First-principles data

PBEsol run on LiCe2O3H (space group Immm), (100) facet, 6.9 Å thick film finished: magnetization M = 0.28 μ_B/atom
PBEsol run on Ta4MoSi3C8 (space group P3m1), B substituting for C (site 4 of 8), 1 in 24 finished: substitution energy = 0.29 eV
HSE06 run on GdZnSn2 (space group P4/nmm), (101) surface, 11.9 Å film finished: magnetization M = 1.79 μ_B/atom
r²SCAN run on antifluorite Li2O, As dopant on an O site, 1 in every 16 substituted finished: calculated largest energy gap near the Fermi level = 3.457 eV, calculated ε(lowest unoccupied) − ε(highest occupied) = 0.000 eV [experiment: undoped Li2O (Fm-3m): band gap 8.0 eV]
LDA run on NaNCO (space group R3m), P dopant on a N site, 1 in every 8 substituted (remark: doubtful: it includes the strain energy of another functional's geometry) finished: substitution energy = 2.63 eV
PBEsol run on Rh2WO6 (space group P42/mnm), V substituting for W, 1 in 4 finished: average DOS within approximately ±0.4 eV of the Fermi level = 0.353 states/eV per atom
PBEsol run on Y2PtTe, (11-20) film, about 10 Å thick (on the ordered crystal's own axes), with Ir for the outermost Pt finished: average nearest-neighbor distance ⟨dNN⟩ = 2.804 Å, geometric thickness (center to center of the outermost atoms) = 8.642 Å, nearest-neighbour separation between a substitutional atom and the host film = 2.686 Å
HSE06+D3(BJ) run on In5Ga3Te4Se4 (space group P3m1), As dopant on a Se site (site 2 of 4), 1 in every 12 substituted (remark: doubtful: the moment doesn't fit the electron count, so bands are partly filled on this k-mesh) finished: net μ_spin per cell = 0.504 μ_B, maximum atom-resolved spin moment = 0.139 μ_B
HSE06 run on Cs2InBiI6 (space group R-3), (10-10) facet, 7.7 Å thick film finished: calculated Eg (direct) = 2.206 eV
LDA run on ZrTi2GeO8 (space group Cmm2), neutral vacant Ti site (site 1 of 2), 48-atom simulation cell finished: net μ_spin per cell = 0.000 μ_B, maximum atom-resolved spin moment = 0.000 μ_B
r²SCAN run on Co2Ge (space group Pnma), (100) surface, 4.9 Å film finished: magnetization M = 1.03 μ_B/atom
r²SCAN run on YIrZn (space group Cmcm), neutral vacant Ir site, 36-atom simulation cell finished: average DOS within approximately ±0.4 eV of the Fermi level = 0.474 states/eV per atom
LAK run on TaPd6Al (space group P4/mmm), neutral vacant Ta site, 32-atom simulation cell finished: average DOS within approximately ±0.4 eV of the Fermi level = 0.527 states/eV per atom
LC-ωPBE run on rhombohedral LaAlO3, As dopant on an O site, 1 in every 24 substituted (remark: doubtful) finished: calculated largest energy gap near the Fermi level = 6.202 eV [experiment: undoped LaAlO3 (perovskite, R-3c): band gap 5.6 eV]
EAM (force field) run on Ti4MoCo3 (space group P4/mmm), (110) surface, 10.7 Å film finished: surface energy = 1.72 J/m^2
HSE06 run on MoAlO4 (space group Cmmm) finished: average DOS within approximately ±0.4 eV of the Fermi level = 0.057 states/eV per atom
MS0 run on Zr2PdNi3Al2 (space group P3m1), Sn dopant on an Al site (next to 3 Ni and 3 Pd), 1 in every 8 substituted (remark: doubtful: it includes the strain energy of another functional's geometry) finished: substitution energy = 0.44 eV
PBEsol run on NpSe (space group Fm-3m), (110) facet, 8.0 Å thick film finished: average nearest-neighbor distance ⟨dNN⟩ = 2.820 Å, z_max − z_min of the slab's atomic positions = 6.391 Å, shortest interatomic contact = 2.780 Å
rSCAN run on Li4SSe (space group P4/mmm), neutral vacant S site, 48-atom supercell, referenced to the pure elements (remark: doubtful: it includes the strain energy of another functional's geometry) finished: formation energy = 5.25 eV
PET-OMat-S (machine-learned potential) run on VNbCSn (space group P-3m1), Mo dopant on a vanadium site, 1 in every 8 substituted finished: substitution energy = 0.64 eV
MACE-MPA-0+D3(BJ) (machine-learned potential) run on Li2AgI3 (space group Cmc21) finished: GH = 3.77 GPa, Young's modulus (Voigt–Reuss–Hill average) = 10.65 GPa, frequency of the highest optical mode at Γ in the computed cell = 307.8 cm⁻¹, E_mix (ref. AgI and LiI, both P63mc) = 3.846 meV atom⁻¹, Voigt-Reuss-Hill Poisson ratio ν_VRH = 0.414, longitudinal sound velocity vl (polycrystalline) = 2.445 km/s
PBEsol run on Ni3Se4O10Cl2 (space group C2/m), neutral O vacancy (site 1 of 3), 38-atom cell (remark: not the ground state) finished: net μ_spin per cell = 12 μ_B, maximum atom-resolved spin moment = 1.537 μ_B
r²SCAN run on Mg4La2PtCu (space group Amm2), Mn dopant on a Cu site, 1 in every 4 substituted finished: lattice constant a = 8.293 Å, unit-cell parameter b = 4.339 Å, c = 10.40 Å, mean dopant–neighbour distance over the 9 closest atoms = 2.859 Å, relative change in mean atomic volume = -0.176 %
MACE-MPA-0 (machine-learned potential) run on MgAu6In (space group P-6m2), neutral vacant Au site (site 2 of 2), 24-atom supercell, referenced to the pure elements finished: formation energy = 0.37 eV